Computed values

r²SCAN run on Sc4Ni6SiGe (space group P-3m1), +1.6% uniaxial strain parallel to [11-20] finished: atomic volume = 14.0 Å^3/atom
PBEsol run on quaternary Heusler CrFeCoGe (space group F-43m), -0.8% biaxial strain in the (001) plane finished: atomic volume = 11.2 Å^3/atom
PBEsol run on Cs2CdSnTeSe3 (space group Cm) finished: atomic volume = 33.9 Å^3/atom
r²SCAN run on ZrPtAl (space group P-62m), -1% uniaxial strain along [1-100] finished: atomic volume = 17.7 Å^3/atom
LDA run on SrGa2PtO6 (space group R-3) finished: atomic volume = 13.2 Å^3/atom
PBEsol run on HfO2 (hafnium oxide) (space group P4_2/nmc) finished: atomic volume = 10.8 Å^3/atom [experiment: HfO2 (P21/c): volume 11.53 Å³/atom (diffraction)]
HSE06 run on ZrGeO4 (zirconium germanate) (space group I-4m2) finished: atomic volume = 12.3 Å^3/atom [experiment: ZrGeO4 (I41/a): volume 10.41 Å³/atom (diffraction)]
MS0 run on MgTiCu4 (space group F-43m) finished: atomic volume = 13.3 Å^3/atom
PET-MAD-S 1.6 (machine-learned potential) run on CdZn5SSe5 (space group P3m1) finished: atomic volume = 23.2 Å^3/atom
LDA+U run on PbMn2F6 (space group P-31m), without spin polarization finished: atomic volume = 13.0 Å^3/atom
rev-vdW-DF2 run on Sn2S3Se (space group C2/m), (001)-plane biaxial strain: +1% finished: atomic volume = 24.7 Å^3/atom
SevenNet-l3i5 (machine-learned potential) run on MgSiSe3 (space group C2/c) finished: atomic volume = 24.4 Å^3/atom